First-principles data

La4FeCuCo2Ge8 [Cm], -4.5% biaxial strain in the (001) plane by DFT-r2SCAN => longest La–X distance (X = first-shell neighbor) 3.825 Å, relative change in the (001) interplanar spacing 3.692 %
cubic Sr6Al2O [Fm-3m, cubic], on the lattice of Sr6In2O by r2SCAN+rVV10 => density of states within about 0.2 eV of the Fermi energy 1.153 states/eV per atom
CoAu4Cu5 [P3m1] by DFT-r2SCAN (remark: doubtful: two programs disagree under PBEsol) => 589 nm refractive index 1.583, 193 nm refractive index 1.189
orthorhombic HfBi2Sb [Cmc21, orthorhombic] by BEEF-vdW => density of states within about 0.2 eV of the Fermi energy 0.486 states/eV per atom
hexagonal PdS [P63/mmc, hexagonal] by DFT-PBEsol => V/N 15.7 Å^3/atom [experimental value: PdS (P42/m): volume 17.08 Å³/atom (diffraction)]
tetragonal Sm2ZnSi [P4/mmm, tetragonal] by DFT-r2SCAN (remark: doubtful) => density of states within about 0.2 eV of the Fermi energy 1.747 states/eV per atom
tetragonal Ti4Ag3 [I4/mmm, tetragonal] by DFT-r2SCAN => density of states within about 0.2 eV of the Fermi energy 0.521 states/eV per atom
monoclinic InGaAl4As4P2 [Cm, monoclinic] by DFT-r2SCAN (remark: doubtful) => m_e* 0.34 m₀
trigonal Pb5SnSe6 [P-3m1, trigonal], +1% uniaxial strain along [0001] by DFT-HSE06 => cell length a 4.330 Å, unit cell dimension c 21.51 Å, D_calc 7.744 g/cm3, mean distance to the closest neighbouring atom 3.070 Å, shortest bond length from Sn to its first coordination sphere 3.029 Å, longest Sn–X distance (X = first-shell neighbor) 3.029 Å
tetragonal V6WCr [P4/mmm, tetragonal] by DFT-r2SCAN => density of states within about 0.2 eV of the Fermi energy 1.391 states/eV per atom
orthorhombic Ga5ScN6 [Pmm2, orthorhombic], on the lattice of Ga5AlN6 by GFN1-xTB (tight binding) => Voigt–Reuss–Hill shear modulus 42.31 GPa, VRH Young's modulus 108.9 GPa, Poisson's ratio (Voigt–Reuss–Hill average) 0.287, longitudinal wave speed c_L in a polycrystal 5.241 km s⁻¹, aggregate shear-wave velocity V_S 2.863 km s⁻¹, elastic Debye temperature θ_D 406.4 K
hexagonal Xe [P63/mmc, hexagonal], at 4 GPa by HSE06+D3 => V/N 43.0 Å^3/atom
tetragonal SbOCl [P4/nmm, tetragonal] by r2SCAN+D3(BJ) => median ħω of optical transitions 5.958 eV
triclinic InAsS3Se [P1, triclinic] by PET-OMat-S (machine-learned potential) => lowest optical-branch frequency at the BZ center (negative for an imaginary mode) 50.03 1/cm
monoclinic WMoSSe3 [P21/m, monoclinic], at 1 GPa by GW (G0W0@PBE) => calculated E_gap 1.16 eV
monoclinic NiPS3 [C2/m, monoclinic], +2% uniaxial strain along [100] by r2SCAN+rVV10 => cell length a 5.915 Å, lattice constant b 9.998 Å, unit cell dimension c 6.624 Å, D_calc 3.304 g/cm3, mean distance to the closest neighbouring atom 2.115 Å, shortest bond length from Ni to its first coordination sphere 2.441 Å [experimental value: NiPS3 (C2/m): a = 5.808, b = 10.095, c = 6.63 Å (powder X-ray diffraction, on the paper's own axes)]